DFT results

crystal	symmetry	system	theory	atomic volume [Å³ per atom]	measured
RbLaSn2O6	P4/mmm	-	GGA-PBEsol	13.6	-
MoAsF	R3m	uniaxial strain ε = +2.25% along [1-100]	PBE+D3(BJ)	16.1	-
Fe2Ni2N	P4/mmm	(001)-plane biaxial strain: +1.2%	MACE-MPA-0 (machine-learned potential)	10.6	-
HgGaSSe	R3m	-	rev-vdW-DF2	24.0	-
metallic silver	R-3m	-	r²SCAN	17.3	Ag (Fm-3m): volume = 16.87 Å³/atom (diffraction)
AgIn2Sn2	I4/mmm	-	optB88-vdW	26.4	-
rock-salt indium(II) telluride	-	-	GGA-PBE	31.1	volume = 29.22 Å³/atom (diffraction)
SbB7N8	P-6m2	-	PBE+D3(BJ)	10.7	-
PdNi3	Cmmm	uniaxial strain ε = -1% along [001]	MACE-MPA-0 (machine-learned potential)	12.1	-
KMgSb	P4/nmm	-	PET-MAD-S 1.6 (machine-learned potential)	31.7	volume = 31.65 Å³/atom (diffraction)
In2GaAlO6	Cm	-	LDA	11.4	-
Al4Se3S	P3m1	(0001)-plane biaxial strain: +3%	PBE+D3(BJ)	24.7	-
CaAl2Si2-type BaCd2As2	-	-	r²SCAN	27.7	-
hexagonal La2O3	P-3m1	at 6 GPa	GGA-PBEsol	15.2	La2O3 (Ia-3) at ambient pressure: volume = 18.62 Å³/atom (diffraction)
hexagonal trinickel nitride	-	-	GGA-PBE	9.9	-
HfSnO4	Cmmm	-	CHGNet 0.3.0+D3(BJ) (machine-learned potential)	12.5	-